Calculated properties

With r²SCAN, we obtain for K (space group P63/mmc) an atomic volume of 79.3 Å³/atom. Experimentally, K (Im-3m) has a volume of 71.77 Å³/atom (66 K, diffraction).
With r²SCAN, we obtain for Sr2PtTl4In4 (space group P4/mmm) an atomic volume of 27.0 Å³/atom.